Simulation summary

compound & space group & functional & mean atomic volume [Å^3/atom] & observed \\
\hline
gallium vanadate & Pmn2$_1$, no. 31 & r2SCAN+U & 10 & - \\
Sc$_5$PS$_4$ & I4/m, no. 87 & r2SCAN & 18 & - \\
TaBeB & P6$_3$/mmc, no. 194 & r2SCAN & 10 & - \\
lead metaniobate & R3m, no. 160 & r2SCAN & 14 & - \\
CaPt2SnO6 & P2/m & HSE06 & 12 & - \\
copper metaborate & P4$_2$/mnm, no. 136 & r2SCAN+U & 8 & CuB2O4 (I-42d): volume 8.82 Å³/atom (diffraction) \\
Ta$_3$Al & Pm$\bar{3}$n, no. 223 & r2SCAN & 17 & - \\
AlBO3 & C2/c & r2SCAN & 8 & AlBO3 (R-3c): volume 7.91 Å³/atom (diffraction) \\
Cd$_2$SnP$_2$Se & I$\bar{4}$m2, no. 119 & r2SCAN & 27 & - \\
Ti2SnC MAX phase & P63/mmc & PBEsol & 15 & - \\
Ga$_{11}$Ti$_2$V$_{11}$O$_{48}$ & P1, no. 1 & r2SCAN & 10 & - \\
InAl$_4$Bi$_2$Sb$_3$ & R3m, no. 160 & HSE06+D3 & 30 & - \\
LiSi2As3 & Cmc21 & r2SCANh & 22 & - \\
BaSF & P4/nmm, no. 129 & r2SCAN & 25 & BaSF (C2/m): volume 22.68 Å³/atom (293 K, diffraction) \\
Ga$_3$SiAsTeSe$_2$ & P3m1, no. 156 & vdW-DF3-opt2 & 26 & - \\
Na$_2$NiC$_6$ & P4/mmm, no. 123 & HSE06 & 14 & - \\
Mg$_2$Ti$_3$WN$_6$ & R3m, no. 160 & r2SCAN & 10 & - \\
ScSb(BO$_3$)$_2$ & R$\bar{3}$, no. 148 & r2SCAN & 11 & - \\
ZnB2Se4 & I-4 & r2SCAN & 19 & - \\
Rb$_2$TaSbO$_6$ & Fm$\bar{3}$m, no. 225 & r2SCAN & 13 & - \\
tetraphosphorus hexasulfide & P2$_1$/c, no. 14 & r2SCAN+rVV10 & 23 & - \\
FeHfTe & F$\bar{4}$3m, no. 216 & r2SCAN & 18 & - \\
RuOsAl$_4$ & F222, no. 22 & HSE06 & 14 & - \\
Ba$_5$Bi$_6$O$_{18}$ & R$\bar{3}$, no. 148 & r2SCAN & 16 & - \\